First-principles data

## SnPtS3Se [C2/m, monoclinic], bismuth on the platinum site, 1 in 8
PET-MAD-S 1.6 (machine-learned potential) results
substitution energy: 0.87 eV

## Ca3Au6Si5Ge [Fmm2, orthorhombic]
LDA results
electronic DOS in a window of about ±0.4 eV centered on the Fermi energy: 0.286 states/eV per atom

## CdZn4Te5(100) slab [I-4, tetragonal], 19.4 Å film
r2SCAN results
electron affinity (EA): 3.94 eV

## Pd2Cu3Ga8 [Cmmm], (010) surface, 12.3 Å film
r²SCAN+SOC results
remark: doubtful: it includes the strain energy of another functional's geometry
surface energy per unit area: 1.15 J/m²

## Li2PtH6 [Fm-3m, cubic], iron on the platinum site, 1 in 8
r²SCAN+rVV10 results
net spin magnetic moment per cell: 2 μ_B
largest atomic spin magnetic moment: 1.778 μ_B

## Ca2HgBr6 [C2/m, monoclinic], two-dimensional crystal, 4 layers
r²SCAN+D3(BJ)-ATM results
remark: doubtful
m_h* (harmonic average over directions): 0.979 m₀

## GeSe [P6_3/mmc, hexagonal]
HSE12s results
computed E_gap: 0.00 eV
experimental value: GeSe (Pnma): band gap 1.0 eV (single crystal, optical absorption)

## InGa4As3Sb2 [R3m, rhombohedral]
HSE06 results
electronic DOS in a window of about ±0.4 eV centered on the Fermi energy: 0.023 states/eV per atom

## NiPt2AgCu4 [Pmm2]
LDA results
remark: doubtful: it includes the strain energy of another functional's geometry
formation energy: 0.02 eV/atom

## TaMo2S3Se3 [Cm, monoclinic], neutral selenium self-interstitial, 27-atom cell
r²SCAN+D3(BJ) results
largest displacement of a host atom: 1.097 angstrom

## Ti3Ga2N [P4_132, cubic], neutral titanium-site vacancy, 24-atom cell, from the pure elements
HSE06 results
remark: doubtful: it includes the strain energy of another functional's geometry
defect formation enthalpy ΔH_f: 2.97 eV

## MgTa2Pd9 [P4/mmm, tetragonal], neutral tantalum-on-palladium antisite defect (site 3 of 4), 24-atom cell
r2SCAN results
electronic DOS in a window of about ±0.4 eV centered on the Fermi energy: 0.370 states/eV per atom